Q: What does r²SCAN give for Ag₂YCaGe₂ [No. 164] (remark: without LO-TO splitting)?
A: The ω_max(Γ) is 200 cm^-1.

Q: What does HSE06 give for W₂MoN₆ [No. 21] (external pressure of 0.5 GPa)?
A: The calculated Eg is 1.35 eV.

Q: What does MACE-MPA-0 (machine-learned potential) give for Ti₆Ge₂Si [No. 189]?
A: The K0 is 152 GPa.

Task: estimate the GGA-PBEsol result for SnHgAg₂STe₃ [No. 8] (external pressure of 2 GPa) (remark: without LO-TO splitting).
Answer: ω_max(Γ) 305 cm^-1

Task: estimate the LDA result for akimotoite (MgSiO3) [R-3].
Answer: volume per atom 8.6 A^3/atom
In experiments on it, the volume is 8.75 Å³/atom (diffraction).

Task: estimate the GGA-PBEsol result for Pd7In [I4/mmm] (+1% uniaxial strain along [100]) (remark: without LO-TO splitting).
Answer: ω_max(Γ) 218 cm^-1

Q: What does r²SCAN+rVV10 give for Ca₂Li₂BrCl₅ [No. 1]?
A: The formation enthalpy is -2.47 eV per atom.

Task: estimate the GGA-PBEsol result for PdRh₂Mg₆ [No. 164].
Answer: N(E) within ~0.2 eV of EF 0.288 states/eV per atom, isotropic shear modulus μ (Hill approximation) 39.90 GPa, aggregate Young's modulus Y (VRH) 102.9 GPa, stiffness matrix element C11 153.1 GPa, stiffness matrix element C12 64.10 GPa and stiffness matrix element C13 35.71 GPa

Q: What does HSE06 give for InSrBa₂N [No. 123]?
A: The calculated Eg is 0.00 eV.

Q: What does PET-OMat-S (machine-learned potential) give for D019 Ir₃Mo?
A: The volume per atom is 14.6 A^3/atom.
In the lab, it shows a volume of 14.29 Å³/atom (diffraction).

Task: estimate the HSE06 result for Ga₃AlSb₂As₂ [No. 156] (external pressure of 4 GPa).
Answer: calculated Eg 0.41 eV

Task: estimate the GGA-PBEsol result for Al₂B₃P₅ [No. 44].
Answer: minimum optical phonon frequency ω_min at the Γ point (imaginary modes negative) 99.77 cm^-1

Task: estimate the MACE-MPA-0 (machine-learned potential) result for Ga₄InP₂As₃ [No. 160] ((0001) biaxial strain, ε = +1.2%).
Answer: minimum optical phonon frequency ω_min at the Γ point (imaginary modes negative) 39.98 cm^-1

Task: estimate the Hartree-Fock result for ZnBaO₂ [No. 152] ([11̄00] axis strained by -3%, remaining dimensions unchanged).
Answer: energy difference ΔE with respect to the unstrained lattice 7.754 meV per atom and σ_uniaxial (tensile > 0) -4.743 GPa

Q: What does GGA-PBEsol give for YZrSb [P4/nmm] (remark: without LO-TO splitting)?
A: The ω_max(Γ) is 236 cm^-1.

Q: What does GGA-PBEsol give for IrNb [No. 11]?
A: The ρ(300 K) is 22.8 uOhm cm.